First-principles data

Within HSE06 hybrid DFT, AlI₃ (space group Pnma, No. 62) is found to have a computed minimum direct band gap of 3.97 eV.

Within HSE06 hybrid DFT, Li₆CaCd₂O₆ (space group R-3, No. 148) is found to have a computed minimum direct band gap of 4.43 eV.

B4P4N4Se3 (space group P3) was studied in HSE06 hybrid DFT, where its computed minimum direct band gap equals 3.15 eV.

RbNaTe (space group P4/nmm, No. 129) was studied in HSE06+D3, where its computed minimum direct band gap equals 3.08 eV, its density equals 3.81 g/cm³ and its decomposition energy ΔEd (compound minus competing phases) equals -48 meV per atom.

Within r2SCAN+rVV10, LaSnI5 (space group Cmcm) is found to have a computed minimum direct band gap of 1.58 eV.

BaNb₂O₃N₂ (space group C2/m, No. 12) was studied in HSE06 hybrid DFT, where its computed minimum direct band gap equals 1.58 eV.

Within HSE06 hybrid DFT, BeCN₂ (space group Fmm2, No. 42) is found to have a computed minimum direct band gap of 5.22 eV.

Within HSE06 hybrid DFT, double perovskite NaBa₂IO₆ is found to have a computed minimum direct band gap of 4.45 eV.

Within HSE06 hybrid DFT, AgC₄N₃ (space group P2₁/m, No. 11) is found to have a computed minimum direct band gap of 3.59 eV.

Cu₂HgI₄ (space group I-4, No. 82) was studied in HSE06 hybrid DFT, where its computed minimum direct band gap equals 1.83 eV, its density equals 5.75 g/cm³ and its decomposition energy ΔEd (compound minus competing phases) equals -1 meV per atom. Experiment gives Cu2HgI4 (I-42m) a band gap of 1.96 eV (film, optical measurement). Experiment gives Cu2HgI4 (β, cubic) a density of 6.102 g/cm³.

Within r2SCAN meta-GGA, Ca₂(CO₃)I₂ (space group P321, No. 150) is found to have a computed minimum direct band gap of 4.93 eV.

Within HSE06 hybrid DFT, ordered Ga₀.₅Al₀.₅F₂ (space group P4/mmm, No. 123) is found to have a computed minimum direct band gap of 5.03 eV.

rhombohedral BiI3 (space group R-3) was studied in HSE06 hybrid DFT, where its computed minimum direct band gap equals 3.10 eV and its computed fundamental gap including spin–orbit effects equals 1.83 eV. In experiments on BiI3 (R-3), the smallest direct gap is 1.96 eV (single crystal, spectroscopic ellipsometry) and the optical gap is 2.06 eV (the lowest bright exciton, at 50 K, by optical reflectance, on a single crystal).

Within HSE06 hybrid DFT, CaNH (space group R3m, No. 160) is found to have a computed minimum direct band gap of 3.97 eV.

MgAuAs (space group Cmcm) was studied in HSE06 hybrid DFT, where its computed minimum direct band gap equals 1.55 eV and its density equals 6.63 g/cm³.

ZrIrSb (space group F-43m, No. 216) was studied in HSE06 hybrid DFT, where its computed minimum direct band gap equals 2.54 eV. In experiments on it, the smallest direct gap is 1.9 eV (powder, diffuse reflectance).

HgZn(SCN)₄ (space group I-4, No. 82) was studied in r2SCAN meta-GGA, where its computed minimum direct band gap equals 3.10 eV.

KNaBr2 (space group R-3m) was studied in HSE06 hybrid DFT, where its computed minimum direct band gap equals 5.53 eV.

Within HSE06 hybrid DFT, CsTaF6 (space group Cmmm) is found to have a computed minimum direct band gap of 8.67 eV.

trirutile ZnTa₂O₆ was studied in r2SCAN meta-GGA, where its computed minimum direct band gap equals 3.45 eV. In the lab, ZnTa2O6 (Pbcn) shows a band gap of 4.36 eV.

Within HSE06 hybrid DFT, Lu2Mo3O12 (space group Pbcn) is found to have a computed minimum direct band gap of 5.55 eV.

Within HSE06 hybrid DFT, KBiTi₂O₆ (space group R3, No. 146) is found to have a computed minimum direct band gap of 4.62 eV and a density of 4.90 g/cm³. As measured, K0.5Bi0.5TiO3 (alloy, P4mm) has an optical gap of 3.01 eV (ceramic, direct-gap Tauc plot, UV-visible Tauc plot). As measured, K0.5Bi0.5TiO3 (alloy, tetragonal, P4mm) has a density of 5.77 g/cm³ (ceramic, 298 K, X-ray density, powder XRD Rietveld).

Within HSE06 hybrid DFT, TlOBr (space group C2/m, No. 12) is found to have a computed minimum direct band gap of 1.36 eV.

α-LiFeO2-type LiInO₂ was studied in HSE06 hybrid DFT, where its computed minimum direct band gap equals 4.17 eV.

Within HSE06 hybrid DFT, BaInSbO (space group Pmn2₁, No. 31) is found to have a computed minimum direct band gap of 1.65 eV and a computed fundamental gap including spin–orbit effects of 1.54 eV.

Within HSE06+D3, LaYCCl₂ (space group P3m1, No. 156) is found to have a computed minimum direct band gap of 1.44 eV and a density of 4.51 g/cm³.

Bi₂O₂ICl (space group P4mm, No. 99) was studied in HSE06 hybrid DFT, where its computed minimum direct band gap equals 2.86 eV.

K₂PdPt₂Se₄ (space group Fmmm, No. 69) was studied in HSE06 hybrid DFT, where its computed minimum direct band gap equals 1.23 eV.

Within HSE06 hybrid DFT, InTiNbN₄ (space group Ima2, No. 46) is found to have a computed minimum direct band gap of 2.28 eV.

Within HSE06 hybrid DFT, RbKCeTeO₆ (space group R3, No. 146) is found to have a computed minimum direct band gap of 3.88 eV.

Within rev-vdW-DF2, tetradymite-type Bi₂Te₂Se is found to have a computed minimum direct band gap of 0.18 eV. In experiments on it, the band gap is 0.3 eV.

KAlS₂ (space group Pna2₁, No. 33) was studied in r2SCAN meta-GGA, where its computed minimum direct band gap equals 4.29 eV.